At the PBEsol level, Cd₂Zn₃Te₅ (I4̄m2) shows a mean atomic volume of 30.3 Å³ per atom.
At the HSE06+D3 level, Ga7AlSe5S3 (P3m1) (at 2 GPa) shows a (V − V0)/V0 of -6.619 %.
According to r2SCAN, Si₅GeC₄ (Imm2) (-2% [100] uniaxial strain) has a mean atomic volume of 11.8 Å³ per atom.
At the PBEsol level, HfMn₂Hg₃ (P4/mmm) shows an electronic density of states near the Fermi level (within about 0.4 eV) of 0.703 states/eV per atom, a largest normal-mode wavenumber at the simulation cell's Brillouin-zone center of 186.8 cm^-1 and a maximum atom-resolved spin moment of 3.784 μB.
According to PBEsol, ScCuZnAl (F4̄3m) has a calculated band gap of 0.00 eV.
At the PET-OMAD-S (machine-learned potential) level, silver gallium telluride (Ima2) shows a mean atomic volume of 30.4 Å³ per atom. In experiments on AgGaTe2 (I-42d), the volume is 29.51 Å³/atom (diffraction).
According to r2SCAN, Pb₂Cd₂ZnSe₅ (Cm) has a formation enthalpy of -0.63 eV atom⁻¹.
At the DD-RSH-CAM level, CoSeCl (C2/m) shows a calculated band gap of 2.48 eV.
According to PBEsol, Rb₂ZnSnTe₄ (I4̄2m) (-1.5% strain along [001], no Poisson relaxation) has a calculated band gap of 0.61 eV.
According to AM05, MgLa₃Ru (Pm3̄m) (+0.5% biaxial strain parallel to (001)) has an electronic density of states near the Fermi level (within about 0.2 eV) of 0.926 states/eV per atom, a total energy per atom referenced to zero strain of 0.538 meV per atom and a mean biaxial stress (tension positive) of 0.430 GPa.
According to HSE06, BaRh3Sn2 (P6/mmm) has an electronic density of states near the Fermi level (within about 0.2 eV) of 0.244 states/eV per atom.
At the r2SCAN level, LaKSeTe (R3m) shows an effective mass of electrons of 0.63 mₑ.
At the PBEsol level, ZrSiC₂ (P6₃mc) (remark: doubtful) shows a total (electronic + ionic) dielectric constant of 20.0.
At the PBEsol level, Ta₂Co (I4/mcm) (+0.8% [001] uniaxial strain) shows a mean atomic volume of 15.1 Å³ per atom. In the lab, unstrained Ta2Co (I4/mcm) shows a volume of 15.49 Å³/atom (diffraction).
According to CHGNet 0.3.0+D3(BJ) (machine-learned potential), β-oxygen (remark: doubtful: it relaxed to a cell whose proportions differ from the given one's by over 8%) has a mean atomic volume of 21.0 Å³ per atom.
According to TM, MoCr2C (Cmcm) (+0.75% uniaxial strain along [100]) has a calculated band gap of 0.00 eV.
At the HSE06 level, TaVP2O10 (P4mm) (at 6 GPa) shows a (V − V0)/V0 of -6.153 %.
At the Stillinger-Weber (force field) level, Zn₆TeS₅ (P31m) shows an elastic stiffness coefficient c44 of 26.08 GPa, a Hill-averaged Poisson ratio of 0.333, a longitudinal sound speed in the polycrystalline material of 5.103 km s⁻¹, a shear sound speed (polycrystalline) of 2.554 km s⁻¹ and a Debye temperature ΘD from the average sound velocity of 307.5 K.
According to r2SCAN, CuRh₂Se₄ (Fd3̄m) (ε_biax = -2.25% in the (100) plane, all other strains zero) has an electronic density of states near the Fermi level (within about 0.4 eV) of 0.421 states/eV per atom, a total energy per atom referenced to zero strain of 14.96 meV per atom and a mean biaxial stress (tension positive) of -5.591 GPa.
According to WC, orthorhombic tantalum(V) nitride has a calculated lowest direct band-gap energy E_dir of 1.393 eV.
According to HSE06, Ruddlesden-Popper barium orthostannate (+1% [110] uniaxial strain) has a mean atomic volume of 16.4 Å³ per atom. As measured, unstrained Ba2SnO4 (I4/mmm) has a volume of 16.17 Å³/atom (diffraction).
According to r2SCAN+D3(BJ), C₅H₁₂O₄ (I4̄) (at 2 GPa) has a mean atomic volume of 6.7 Å³ per atom. In experiments on C5H12O4 (I-4) at ambient pressure, the volume is 7.49 Å³/atom (15 K, diffraction).
At the r2SCAN level, Sn2SeS3 (Pmc21) shows a formation enthalpy of -0.19 eV atom⁻¹.
At the MACE-MPA-0 (machine-learned potential) level, Ba₂Zr₂N₅ (P4/mmm) shows a mean atomic volume of 18.1 Å³ per atom.
At the r2SCAN level, MgAl₂B₆ (P6/mmm) shows a lattice parameter a of 5.237 Å, a unit-cell edge length c of 3.292 Å, a D_calc of 3.040 g cm⁻³ and a mean nearest-neighbor separation of 1.949 Å.
At the r2SCAN+D3(BJ) level, La₂AuCu (Pmc2₁) shows a mean atomic volume of 25.8 Å³ per atom.
At the r2SCAN level, Pt₃Cu₄ (R3m) (+3% biaxial strain parallel to (101̄0)) shows a unit-cell edge length c of 46.05 Å, a D_calc of 14.32 g cm⁻³, a mean nearest-neighbor separation of 2.625 Å, a shortest center-to-vertex distance in the Pt coordination polyhedron of 2.669 Å, a largest Pt–ligand distance in the first coordination shell of 2.977 Å and an out-of-plane strain ε⊥ for the (101̄0) orientation of -2.306 %.
According to PET-OMAD-S (machine-learned potential), BaCa3Se4 (P4/mmm) has a mean atomic volume of 28.3 Å³ per atom.
According to HSE06, trigonal BaSi2 (P-3m1) (-0.75% biaxial strain in the (11-20) plane) has a calculated band gap of 0.00 eV. When unstrained BaSi2 (orthorhombic BaSi2 type, Pnma) is measured, the band gap is 1.3 eV (300 K, indirect).
At the TASK level, Cs₂CdAsH (P2₁/m) (remark: doubtful) shows a hole effective mass (harmonic mean over directions) of 2.932 mₑ.
At the PBEsol level, Ni4Co2AuIn3 (Pm) (+0.75% biaxial strain in the (001) plane) shows an electronic density of states near the Fermi level (within about 0.2 eV) of 1.087 states/eV per atom, a spin polarisation of the electronic states near the Fermi level of -53.88 %, a maximum atom-resolved spin moment of 1.860 μB, a total energy per atom referenced to zero strain of 0.649 meV per atom and a mean biaxial stress (tension positive) of 0.892 GPa.
According to HSE12, Pb₃ZnTe₄ (R3̄m) has a calculated band gap of 0.39 eV.